{"formula": "NbAuAl", "sg": "P6₃/mmc", "case": "(11-20) surface plane, 6.6 Å film", "xc": "DFT-r2SCAN", "work function φ [eV]": 4.69}
{"formula": "RbCaF₃ (rubidium calcium trifluoride)", "sg": "P4/mbm", "xc": "DFT-PBEsol", "VRH shear modulus G [GPa]": 26.88, "polycrystalline Young's modulus (Hill) [GPa]": 68.47, "elastic constant C11 [GPa]": 75.36, "elastic constant C12 [GPa]": 36.58, "elastic constant C13 [GPa]": 30.02, "measured": "RbCaF3 (cubic perovskite, Pm-3m): shear modulus 27.28 GPa (298 K, Hill average of measured single-crystal elastic constants, ultrasonic pulse)"}
{"formula": "Yb₂O₂S (ytterbium oxysulfide)", "sg": "P-3m1", "xc": "DFT-r2SCAN", "photon energy at which the absorption coefficient reaches 10 μm⁻¹ [eV]": 5.084, "reflectance at 589 nm [%]": 15.04, "refractive index at 589 nm": 2.267, "extinction coefficient at 589 nm": 0.000, "refractive index at 193 nm": 2.836, "extinction coefficient at 193 nm": 0.909}
{"formula": "B1 scandium monophosphide", "case": "neutral vacancy on the Sc sublattice, 32-atom cell, P-rich", "xc": "DFT-HSE06", "remark": "doubtful: it includes the strain energy of another functional's geometry", "formation enthalpy [eV]": 3.87}
{"formula": "FePt₄Pd", "sg": "P4/mmm", "case": "(110) surface plane, 7.7 Å film", "xc": "DFT-r2SCAN", "density of states within about 0.2 eV of the Fermi energy [states/eV per atom]": 0.953, "spin polarisation in the vicinity of the Fermi level [%]": -22.93, "maximum local spin moment [μB]": 3.565}
{"formula": "UCo₄B", "sg": "P6/mmm", "case": "U-site Lu (18-fold site), 1 in 6", "xc": "DFT-PBEsol", "remark": "doubtful", "a [Å]": 4.795, "lattice constant c [Å]": 6.851, "mean distance between the dopant and its 18 nearest neighbours [Å]": 2.802, "relative change in volume per atom [%]": -0.168}
{"formula": "UGeTe", "sg": "I4/mmm", "xc": "DFT-PBEsol", "mean atomic volume [Å^3/atom]": 23.3, "measured": "volume 24.73 Å³/atom (diffraction)"}
{"formula": "Pt₂Au₁₃", "sg": "P-1", "case": "neutral vacancy on the Pt sublattice, 30-atom cell, Au-rich", "xc": "DFT-HSE06", "remark": "doubtful: it includes the strain energy of another functional's geometry", "formation enthalpy [eV]": 0.65}
{"formula": "Ca₂Ni₃P₄", "sg": "P-4m2", "xc": "DFT-r2SCAN", "a [Å]": 3.878, "lattice constant c [Å]": 9.160}
{"formula": "BiO₂ (dibismuth tetroxide)", "sg": "C2/c", "case": "(001) surface plane, 14.6 Å film", "xc": "DFT (LDA)", "work function φ [eV]": 6.75}
{"formula": "Ti2Pt2Se5Te3", "sg": "P3m1", "xc": "rVV10", "a [Å]": 3.843, "lattice constant c [Å]": 22.91}
{"formula": "MgPd2", "sg": "Pnma", "case": "(001) surface, 16.2 Å film", "xc": "rev-vdW-DF2", "work function φ [eV]": 4.33}
{"formula": "RbCrSe2", "sg": "P-3m1", "xc": "DFT-HSE06", "calculated E_g [eV]": 1.57}
{"formula": "KCdFCl₂", "sg": "P2₁/m", "case": "neutral vacancy on the K sublattice, 30-atom cell", "xc": "HISS", "remark": "doubtful: the k-mesh, or the interpolation on it, may be too coarse", "calculated largest gap near E_F [eV]": 5.755, "calculated HOMO-LUMO energy gap ΔE_HL [eV]": 0.175, "maximum local spin moment [μB]": 0.435}
{"formula": "In₄GaPAs₄", "sg": "Cm", "xc": "DFT-r2SCAN", "E_form [eV atom⁻¹]": -0.39}
{"formula": "Mg₂Sn₂P₃As", "sg": "C2", "case": "Mg-site Au, 1 in 12", "xc": "DFT-HSE06", "substitutional energy [eV]": 2.28}
{"formula": "TiGeN2O", "sg": "Cc", "xc": "DFT-HSE06", "a [Å]": 9.764, "cell length b [Å]": 5.990, "lattice constant c [Å]": 5.244, "theoretical density [g/cm3]": 3.563, "average distance from each atom to its closest neighbor [Å]": 1.795, "conventional-cell β [deg]": 90.07}
{"formula": "rutile germanium(IV) oxide", "sg": "P4₂/mnm", "case": "Ge-site Zn, 1 in 16", "xc": "DFT-r2SCAN", "remark": "doubtful: the moment doesn't fit the electron count, so bands are partly filled on this k-mesh", "total spin magnetic moment of the cell [μB]": 1.142, "maximum local spin moment [μB]": 0.200}
{"formula": "TiPtSe₄", "sg": "C2/m", "case": "2D form, 3 layers", "xc": "rVV10", "valence band maximum below the vacuum level [eV]": 5.39}
{"formula": "RuO₂ (ruthenia)", "sg": "Pa-3", "case": "Ru-site Bi, 1 in 8", "xc": "DFT-PBEsol", "density of states within about 0.4 eV of the Fermi energy [states/eV per atom]": 0.579}
{"formula": "Ti₄SnBiN₂", "sg": "P-6m2", "case": "Bi-site As, 1 in 4", "xc": "DFT-HSE06", "remark": "doubtful", "substitutional energy [eV]": -1.34}
{"formula": "Ni₂MnGa", "sg": "I4/mmm", "case": "(100) surface plane, 7.5 Å film", "xc": "DFT-PBEsol", "density of states within about 0.2 eV of the Fermi energy [states/eV per atom]": 0.716, "spin polarisation in the vicinity of the Fermi level [%]": -13.37, "maximum local spin moment [μB]": 3.665}
{"formula": "HfZr₂N", "sg": "Immm", "case": "(100) surface plane, 9.9 Å film", "xc": "optB88-vdW", "remark": "doubtful: it includes the strain energy of another functional's geometry", "surface energy γ [J/m²]": 2.31}
{"formula": "high-pressure orthorhombic iron tetraphosphide", "case": "(110) surface plane, 8.9 Å film", "xc": "HISS", "remark": "doubtful: it includes the strain energy of another functional's geometry", "surface energy γ [J/m²]": 1.48}